trigonal BaZnBe2(BO3)2F2 (space group P-3, No. 147) by DFT-r2SCAN -> ion-clamped dielectric constant 2.89, ε0 − ε∞ 6.06, refraction index 1.70, optical anisotropy Δn 0.058, electronic zero-frequency reflectivity R(0) 0.067, electronic polarizability αe 13.0 Å³ per formula unit
tetragonal BaLa2Sc2O7 (space group P42/mnm, No. 136) by DFT-r2SCAN -> ion-clamped dielectric constant 4.43, ε0 − ε∞ 20.5, refraction index 2.10, optical anisotropy Δn 0.003, electronic zero-frequency reflectivity R(0) 0.127, electronic polarizability αe 22.3 Å³ per formula unit
triclinic MgCrO3 (space group P-1, No. 2) by DFT-HSE06 -> ion-clamped dielectric constant 4.87, refraction index 2.21, optical anisotropy Δn 0.373, electronic zero-frequency reflectivity R(0) 0.142, electronic polarizability αe 6.60 Å³ per formula unit
rhombohedral Ba2MnTiO6 (space group R-3m, No. 166) by r²SCAN+U and HSE06 -> ion-clamped dielectric constant 5.31, ε0 − ε∞ 27.7, refraction index 2.30, optical anisotropy Δn 0.147, electronic zero-frequency reflectivity R(0) 0.156, electronic polarizability αe 18.4 Å³ per formula unit
Y2Ag2SeS3 (space group Cm) by DFT-HSE06 -> ion-clamped dielectric constant 6.67, refraction index 2.58, optical anisotropy Δn 0.127, electronic zero-frequency reflectivity R(0) 0.195, electronic polarizability αe 28.2 Å³ per formula unit
rhombohedral Bi2GeS4 (space group R-3m, No. 166) by DFT-HSE06 -> ion-clamped dielectric constant 13.3, refraction index 3.64, optical anisotropy Δn 0.886, electronic zero-frequency reflectivity R(0) 0.324, electronic polarizability αe 32.6 Å³ per formula unit
monoclinic Ba2BiNbO6 (space group C2/m, No. 12) by DFT-r2SCAN -> ion-clamped dielectric constant 5.47, refraction index 2.34, optical anisotropy Δn 0.015, electronic zero-frequency reflectivity R(0) 0.161, electronic polarizability αe 22.5 Å³ per formula unit, highest polar LO phonon frequency 648 cm⁻¹
orthorhombic CaAl2Se2S2 (space group Cccm, No. 66) by DFT-r2SCAN -> ion-clamped dielectric constant 4.89, ε0 − ε∞ 5.46, refraction index 2.21, optical anisotropy Δn 0.175, electronic zero-frequency reflectivity R(0) 0.142, electronic polarizability αe 22.4 Å³ per formula unit
BaCuZn2F8 (space group P-1) by DFT-HSE06 -> ion-clamped dielectric constant 2.21, refraction index 1.49, optical anisotropy Δn 0.065, electronic zero-frequency reflectivity R(0) 0.038, electronic polarizability αe 11.9 Å³ per formula unit
monoclinic Mn3Fe(PO4)4 (space group Pm, No. 6) by DFT-HSE06 -> ion-clamped dielectric constant 3.56, refraction index 1.89, optical anisotropy Δn 0.131, electronic zero-frequency reflectivity R(0) 0.094, electronic polarizability αe 30.3 Å³ per formula unit
orthorhombic InSbS3 (space group Pnma, No. 62) by r²SCAN and r²SCAN+rVV10 -> ion-clamped dielectric constant 8.43, ε0 − ε∞ 18.2, refraction index 2.90, optical anisotropy Δn 0.289, electronic zero-frequency reflectivity R(0) 0.238, electronic polarizability αe 20.1 Å³ per formula unit
rhombohedral SrIn2P2 (space group R-3m, No. 166) by DFT-HSE06 -> ion-clamped dielectric constant 9.66, refraction index 3.11, optical anisotropy Δn 0.105, electronic zero-frequency reflectivity R(0) 0.263, electronic polarizability αe 23.1 Å³ per formula unit
ZnIn2Se3S (space group P1) by r²SCAN and r²SCAN+rVV10 -> ion-clamped dielectric constant 6.55, ε0 − ε∞ 3.34, refraction index 2.56, optical anisotropy Δn 0.041, electronic zero-frequency reflectivity R(0) 0.192, electronic polarizability αe 28.2 Å³ per formula unit
TiS2 (space group R-3m) by DFT-HSE06 -> ion-clamped dielectric constant 10.5, refraction index 3.24, optical anisotropy Δn 1.482, electronic zero-frequency reflectivity R(0) 0.279, electronic polarizability αe 11.5 Å³ per formula unit [measured: TiS2 (P-3m1): electronic permittivity 13.7 (in the basal plane, infrared reflectivity), refractive index 3.79 (at 589 nm, only one index listed)]
orthorhombic TlMnCl3 (space group Pnma, No. 62) by r²SCAN+U and HSE06 -> ion-clamped dielectric constant 3.70, ε0 − ε∞ 14.7, refraction index 1.92, optical anisotropy Δn 0.010, electronic zero-frequency reflectivity R(0) 0.100, electronic polarizability αe 14.3 Å³ per formula unit [measured: TlMnCl3 (G0, cubic perovskite, Pm-3m): refractive index 1.9459 (at 577 nm, 337 K)]
rhombohedral Ir2S3 (space group R-3c, No. 167) by DFT-HSE06 -> ion-clamped dielectric constant 13.3, refraction index 3.64, optical anisotropy Δn 0.082, electronic zero-frequency reflectivity R(0) 0.324, electronic polarizability αe 15.7 Å³ per formula unit
monoclinic MoSeCl3 (space group C2/c, No. 15) by r²SCAN+U+rVV10 and HSE06 -> ion-clamped dielectric constant 4.59, ε0 − ε∞ 1.93, refraction index 2.14, optical anisotropy Δn 0.342, electronic zero-frequency reflectivity R(0) 0.132, electronic polarizability αe 16.1 Å³ per formula unit
monoclinic Ga4TiO8 (space group C2/m, No. 12) by DFT-r2SCAN -> ion-clamped dielectric constant 4.10, ε0 − ε∞ 31.6, refraction index 2.02, optical anisotropy Δn 0.154, electronic zero-frequency reflectivity R(0) 0.115, electronic polarizability αe 17.6 Å³ per formula unit
orthorhombic Au2GeS3 (space group Cmc21, No. 36) by DFT-HSE06 -> ion-clamped dielectric constant 6.22, refraction index 2.49, optical anisotropy Δn 0.349, electronic zero-frequency reflectivity R(0) 0.183, electronic polarizability αe 21.0 Å³ per formula unit
monoclinic GaAl2Te3 (space group C2/m, No. 12) by DFT-HSE06 -> ion-clamped dielectric constant 7.32, refraction index 2.71, optical anisotropy Δn 0.350, electronic zero-frequency reflectivity R(0) 0.212, electronic polarizability αe 30.3 Å³ per formula unit
orthorhombic LiCuVO4 (space group Imma, No. 74) by r²SCAN and HSE06 -> ion-clamped dielectric constant 4.23, ε0 − ε∞ 7.53, refraction index 2.06, optical anisotropy Δn 0.214, electronic zero-frequency reflectivity R(0) 0.120, electronic polarizability αe 8.78 Å³ per formula unit
orthorhombic Ba4FeRuO8 (space group Cmmm, No. 65) by r²SCAN+U and HSE06 -> ion-clamped dielectric constant 4.96, ε0 − ε∞ 23.6, refraction index 2.23, optical anisotropy Δn 0.098, electronic zero-frequency reflectivity R(0) 0.145, electronic polarizability αe 29.4 Å³ per formula unit
rhombohedral Sr2Pd3O8 (space group R-3m, No. 166) by DFT-HSE06 -> ion-clamped dielectric constant 5.63, refraction index 2.37, optical anisotropy Δn 0.678, electronic zero-frequency reflectivity R(0) 0.166, electronic polarizability αe 26.3 Å³ per formula unit
C10H10CuN6O6 (space group P-1) by r²SCAN+rVV10 and HSE06 -> ion-clamped dielectric constant 2.69, ε0 − ε∞ 0.92, refraction index 1.64, optical anisotropy Δn 0.240, electronic zero-frequency reflectivity R(0) 0.059, electronic polarizability αe 29.8 Å³ per formula unit
trigonal Nb3TeI7 (space group P3m1, No. 156) by DFT-HSE06 -> ion-clamped dielectric constant 7.64, refraction index 2.76, optical anisotropy Δn 0.371, electronic zero-frequency reflectivity R(0) 0.220, electronic polarizability αe 58.2 Å³ per formula unit
tetragonal BaCdSbF (space group P4/nmm, No. 129) by r²SCAN and r²SCAN+rVV10 -> ion-clamped dielectric constant 8.01, ε0 − ε∞ 9.38, refraction index 2.83, optical anisotropy Δn 0.690, electronic zero-frequency reflectivity R(0) 0.228, electronic polarizability αe 17.1 Å³ per formula unit
double perovskite NiMnSc2O6 by r²SCAN+U and HSE06 -> ion-clamped dielectric constant 5.54, ε0 − ε∞ 14.7, refraction index 2.35, optical anisotropy Δn 0.076, electronic zero-frequency reflectivity R(0) 0.163, electronic polarizability αe 14.2 Å³ per formula unit
hexagonal NpCl3 (space group P63/m, No. 176) by r²SCAN+rVV10 and HSE06 -> ion-clamped dielectric constant 3.90, ε0 − ε∞ 5.41, refraction index 1.97, optical anisotropy Δn 0.053, electronic zero-frequency reflectivity R(0) 0.107, electronic polarizability αe 11.8 Å³ per formula unit
MgPtO3 (space group R3c) by DFT-HSE06 -> ion-clamped dielectric constant 6.72, refraction index 2.59, optical anisotropy Δn 0.103, electronic zero-frequency reflectivity R(0) 0.196, electronic polarizability αe 8.22 Å³ per formula unit
Cd4SeS3 (space group R3m) by r²SCAN and r²SCAN+rVV10 -> ion-clamped dielectric constant 5.76, ε0 − ε∞ 3.43, refraction index 2.40, optical anisotropy Δn 0.008, electronic zero-frequency reflectivity R(0) 0.169, electronic polarizability αe 30.3 Å³ per formula unit [measured: CdSe0.25S0.75 (alloy, P63mc): refractive index 2.32 (film, transmission)]
β-Cu2As2O7 by r²SCAN and HSE06 (remark: has imaginary modes) -> ion-clamped dielectric constant 3.43, refraction index 1.85, optical anisotropy Δn 0.147, electronic zero-frequency reflectivity R(0) 0.089, electronic polarizability αe 14.5 Å³ per formula unit, highest polar LO phonon frequency 1029 cm⁻¹
lanarkite-type Pb2MoO5 by DFT-r2SCAN -> ion-clamped dielectric constant 4.39, ε0 − ε∞ 15.7, refraction index 2.09, optical anisotropy Δn 0.117, electronic zero-frequency reflectivity R(0) 0.125, electronic polarizability αe 17.7 Å³ per formula unit [measured: refractive index 2.226 (mean index)]